DFT results

A 2D sheet of CdPb5O6 (+0.5% uniaxial strain in its plane, at right angles to a shortest lattice vector) was studied in HSE06@PBE, where its calculated energy gap equals 3.3 eV.
PbTiO4 (No. 65) was studied in LDA (VWN), where its calculated energy gap equals 0.8 eV.
LaScAl2O6 (No. 44) was studied in r2SCAN, where its calculated energy gap equals 4.2 eV.
Ni6GaBi (Pmm2) (+4.5% biaxial strain in the (010) plane, other dimensions held) was studied in PBE, where its calculated energy gap equals 0.0 eV.
Within mBJ, wurtzite GaAs (No. 186) (-1% biaxial strain in the (10-10) plane) is found to have a calculated energy gap of 1.4 eV. In experiments on unstrained GaAs (phase not stated), the band gap is 1.43 eV (near room temperature).
Within HSE06, vacancy-ordered double perovskite Rb2PtI6 (+3% biaxial strain in the (001) plane) is found to have a calculated energy gap of 1.2 eV. In the lab, unstrained Rb2PtI6 (Fm-3m) shows an optical gap of 1.33 eV (powder).
Within PBEsol, PbSnHf2O6 (No. 123) is found to have a calculated energy gap of 2.0 eV.
MgGeN2 (No. 160) was studied in HSE06, where its calculated energy gap equals 1.4 eV. In the lab, MgGeN2 (Pna21) shows a band gap of 4.28 eV (film, optical transmittance).
Within PBEsol, CsReN2F2 (No. 15) is found to have a calculated energy gap of 1.1 eV.
Within r2SCAN, WMoRu6 (No. 187) (-2.25% uniaxial strain along [1-100]) is found to have a calculated energy gap of 0.0 eV.
SnReTe4 (No. 187) was studied in rSCAN, where its calculated energy gap equals 0.0 eV.
Au2AsPO8 (No. 5) (+1% biaxial strain in the (001) plane) was studied in HSE06@PBE, where its calculated energy gap equals 3.5 eV.
Within HSE06@PBE, Al4P3As (No. 6) is found to have a calculated energy gap of 2.1 eV.
A sheet of Ge2Se3S was studied in PBE, where its calculated energy gap equals 0.0 eV.
ZrTi5N6 (No. 12) (+1.5% uniaxial strain along [100]) was studied in PBEsol, where its calculated energy gap equals 0.0 eV.
layered Li2MnO3 (No. 12) (+1.5% uniaxial strain along [100], other dimensions held) was studied in RPBE (remark: not the ground state), where its calculated energy gap equals 1.6 eV. Measurements on unstrained Li2MnO3 (C2/m) find a band gap of 2.17 eV (powder, diffuse reflectance).
Within PBE0, CsSnClI2 (No. 47) is found to have a calculated energy gap of 2.8 eV.
GeSi7 (No. 8) (started as Cm) was studied in r2SCAN, where its calculated energy gap equals 0.7 eV.
Within AM05, Zn3InGaO6 (R3m) (at 15 GPa) is found to have a calculated energy gap of 1.3 eV. As measured, Zn3InGaO6 (amorphous) has an optical gap of 2.95 eV (298 K, nominal target composition, film Zn content differs, Tauc plot).
ilmenite-type CdTiO3 was studied in HSEsol, where its calculated energy gap equals 4.6 eV. When CdTiO3 (R-3) is measured, the band gap is 4.0 eV (film, 151.04 nm, UV-Vis transmission).
Within PBE, HfWO5 (No. 107) is found to have a calculated energy gap of 1.4 eV.
Within PW91, Pt2Ru2GeSi3 (No. 6) is found to have a calculated energy gap of 0.0 eV.
LuYO3 (No. 156) (+1% biaxial strain in the (0001) plane) was studied in PBEsol, where its calculated energy gap equals 4.2 eV.
Within revPBE, MgCdSTe (R3m) is found to have a calculated energy gap of 0.8 eV.
Ru3SiGe4 (No. 156) was studied in PBEsol, where its calculated energy gap equals 0.0 eV.
Within HSE06, ZrTaCN (P4/mmm) is found to have a calculated energy gap of 0.0 eV.
TiSnS4 (No. 164) was studied in PBE+D3(BJ), where its calculated energy gap equals 0.3 eV.
Within HSE06@PBE, Mg2CdZnO4 (P3m1) (+3.6% biaxial strain in the (11-20) plane) is found to have a calculated energy gap of 2.0 eV.
Within HSE06, Ba3ZrTi2O9 (No. 164) is found to have a calculated energy gap of 3.7 eV.
InGa2N3 (No. 156) was studied in mBJ, where its calculated energy gap equals 1.5 eV.
Within HSE06@PBE, GeSi5N8 (No. 6) (+2.4% uniaxial strain along [001]) is found to have a calculated energy gap of 5.4 eV.
Within PBEsol+U, a sheet of CrCl3 is found to have a calculated energy gap of 2.8 eV.